Computed values

PBE+D2 run on MgIn2Se4 [R-3m] finished: calculated VBM–CBM gap = 0.40 eV
CHGNet 0.3.0 (machine-learned potential) run on fluorite-type CoSi2 finished: min. optical phonon freq. at Γ (imag. as negative) = 56.72 cm^-1
PET-MAD-S 1.6 (machine-learned potential) run on alpha-Ge finished: polycrystalline transverse sound velocity = 2.618 km s⁻¹, Debye temperature Θ_D from the average sound velocity = 304.3 K; vs experimental value: transverse speed of sound 3.2 km/s (cubic), Debye temperature 362 K (value at 0 K)
MACE-MPA-0+D3(BJ) (machine-learned potential) run on ScPb2BiO6 [P4/mmm] (remark: without LO-TO splitting) finished: highest Γ-point phonon frequency = 653 cm^-1
hybrid DFT (HSE06) run on Ba2NdPaO6 [Fm-3m] finished: total magnetic moment per atom = 0.30 μB per atom
DFT (r2SCAN) run on YScIn2N4 [R-3m], -4.5% uniaxial strain along [11-20], other dimensions held finished: energy relative to the unstrained structure = 31.94 meV atom⁻¹, applied uniaxial stress (σ > 0 for tension) = -18.71 GPa
optB88-vdW run on 2H-WSe2 [P63/mmc], -3.6% uniaxial strain along [0001] finished: atomic volume = 20.8 Å³/atom; vs experimental value: unstrained WSe2 (P63/mmc): volume 20.26 Å³/atom (diffraction)
hybrid DFT (HSE06) run on beta-HgS finished: calculated smallest direct gap = 0.375 eV; vs experimental value: HgS (F-43m): optical gap 0.54 eV (film, absorption edge from transmission and reflection)
DFT (PBE) run on IrCo [R-3m] finished: total magnetic moment per atom = 0.84 μB per atom
DFT (PBEsol) run on Hf5Zr3N8 [Cm], -2% uniaxial strain along [010] finished: atomic volume = 11.4 Å³/atom
DFT-LDA run on Sc3BSn [Pm-3m], +1% uniaxial strain along [111] finished: energy relative to the unstrained structure = 0.924 meV atom⁻¹, applied uniaxial stress (σ > 0 for tension) = 1.580 GPa
DFT (PBEsol) run on AlBN2 [P3m1], -4.5% biaxial strain in the (0001) plane finished: unit-cell edge length a = 2.723 Å, cell length c = 4.741 Å, density = 3.590 g/cm3, mean distance to the closest neighbouring atom = 1.615 Å, shortest center-to-vertex distance in the N coordination polyhedron = 1.517 Å, maximum distance from N to its first-shell neighbors = 1.887 Å
DFT (PBEsol) run on Na4CaCS [P-6m2], +3% shear strain between [11-20] and [0001] (remark: doubtful) finished: density of states within about 0.2 eV of the Fermi energy = 0.126 states/eV per atom
DFT-LDA run on VMn3O8 [R-3m], +2.25% uniaxial strain along [11-20], other dimensions held finished: total magnetic moment per atom = 0.80 μB per atom
rev-vdW-DF2 run on ReMoS3Se [P3m1] finished: density of states within about 0.2 eV of the Fermi energy = 0.532 states/eV per atom, spin polarization near E_F = 12.61 %, maximum local spin moment = 0.366 μB
DFT-LDA run on rutile TiO2 [P42/mnm], -1.5% biaxial strain in the (100) plane finished: min. optical phonon freq. at Γ (imag. as negative) = 119.3 cm^-1
DFT (PBEsol) run on alpha-MoB2, -3% biaxial strain in the (0001) plane, other dimensions held finished: mean distance to the closest neighbouring atom = 1.911 Å, shortest center-to-vertex distance in the B coordination polyhedron = 1.689 Å, maximum distance from B to its first-shell neighbors = 1.689 Å
DFT (r2SCAN) run on LaAlO3 [P3m1] finished: calculated smallest direct gap = 3.085 eV; vs experimental value: LaAlO3 (perovskite, R-3c): band gap 5.6 eV
DFT (PBE) run on Cd2ZnS2Se [P3m1], +6.75% shear strain between [0001] and [1-100] finished: energy relative to the unstrained structure = 5.920 meV atom⁻¹, τ = 1.098 GPa
hybrid DFT (HSE06) run on alpha-quartz-type FePO4 (remark: not the ground state) finished: total magnetic moment per atom = 0.83 μB per atom
DFT-LDA run on HfZrN2 [P-6m2] finished: atomic volume = 11.4 Å³/atom
DFT (PBE) run on Janus PtSSe, +0.8% biaxial strain in the (0001) plane (remark: doubtful) finished: density of states within about 0.2 eV of the Fermi energy = 0.149 states/eV per atom
DFT (PBEsol) run on YAl4N5 [I4/mmm] finished: Debye temperature Θ_D from the average sound velocity = 902.7 K
DFT (PBE) run on zinc-blende AlAs [F-43m], -3% uniaxial strain along [111], other dimensions held finished: min. optical phonon freq. at Γ (imag. as negative) = 355.9 cm^-1, average ε_∞ = 9.380; vs experimental value: unstrained AlAs (zinc-blende, F-43m): electronic permittivity 8.2